Calculated properties

With GGA-PBEsol, we obtain for Sr2BiNbO6 (C2/m, no. 12) (at the lattice parameters of Ba2BiNbO6) a Debye temperature Θ_D from the average sound velocity of 352.2 K. Calculations on TlRhSe2 (R-3m, no. 166) with r²SCAN yield a wavenumber of the lowest-lying optical phonon at the Brillouin zone centre (negative if imaginary) of 29.63 1/cm. With GGA-PBEsol, we obtain for BaScAl2O6 (R-3, no. 148) a density of electronic states g(E) within roughly 0.2 eV on either side of the Fermi level of 0.898 states/eV per atom. With GGA-PBEsol, we obtain for Sr3Ta2TiO9 (P-3m1, no. 164) ([11-20] axis strained uniaxially by -1.6%) an average volume per atom of 12.5 Å³ per atom. Calculations on LiSeO2F (P21/m, no. 11) with vdW-DF-cx yield an average volume per atom of 13.5 Å³ per atom. In the lab, unstrained Cu2MnSnS4 (I-42m) shows an ordered moment of 4.28 μB (single crystal, for Mn, 2 K, single-crystal neutron diffraction). Calculations on stannite Cu2MnSnS4 (I-42m, no. 121) ([001] axis strained uniaxially by +1%) with SCAN yield a density of electronic states g(E) within roughly 0.2 eV on either side of the Fermi level of 0.055 states/eV per atom, a spin polarization ratio near the Fermi energy of 39.02 % and a largest atomic spin magnetic moment of 4.237 μ_B. With r²SCAN, we obtain for Sn3Ge3Se5Te (P3m1, no. 156) a formation energy from the elements of -0.25 eV per atom. With GGA-PBEsol, we obtain for CoNiPd2 (P-6m2) a Debye temperature Θ_D from the average sound velocity of 383.0 K. With PET-OMAD-S (machine-learned potential), we obtain for Ga4Al3Sb4As3 (R3m, no. 160) an elastic tensor component C44 of 26.41 GPa, a Poisson's ratio from the Hill-averaged bulk and shear moduli of 0.271, an estimated Vickers hardness (empirical correlation) of 4.460 GPa, a polycrystalline P-wave velocity of 4.389 km/s, a speed of sound (shear waves, polycrystal) of 2.462 km/s and a Debye temperature Θ_D from the average sound velocity of 275.0 K. Calculations on Rb2LiInH6 (Fm-3m) with MACE-MPA-0 (machine-learned potential) yield an isotropic shear modulus μ (Hill approximation) of 14.21 GPa, a VRH Young's modulus of 35.79 GPa, a Poisson's ratio from the Hill-averaged bulk and shear moduli of 0.259, a polycrystalline P-wave velocity of 3.624 km/s, a speed of sound (shear waves, polycrystal) of 2.066 km/s and a Debye temperature Θ_D from the average sound velocity of 277.8 K. With r²SCAN, we obtain for V3Mn4Ga (Pmmm) (remark: doubtful) an average volume per atom of 13.6 Å³ per atom. Calculations on Sc2Co4SnGe (P4/nmm, no. 129) with HISS (remark: doubtful) yield an average volume per atom of 15.4 Å³ per atom. With HSE, we obtain for NbMo2Pt2Al6 (Cm) (remark: doubtful: this method may have relaxed the cell to another structure than the given one) a density of electronic states g(E) within roughly 0.4 eV on either side of the Fermi level of 0.375 states/eV per atom. With GGA-PBEsol, we obtain for AgBiTe2 (P4/mmm, no. 123) a formation energy from the elements of -0.03 eV per atom. With r²SCAN+D3(BJ), we obtain for C2H6Cl5SeTa (Cmc21) (remark: doubtful) a CBM effective mass of 4.93 m_0. With PBEsol+DMFT, we obtain for CoNi4 (R-3m, no. 166) ([0001] axis strained uniaxially by +1.2%) a maximum long-time d-shell magnetic moment in the paramagnetic phase of 0.946 μ_B, a maximum equal-time d-shell moment of 1.655 μ_B and a quasi-particle mass in units of the bare band mass of 2.259.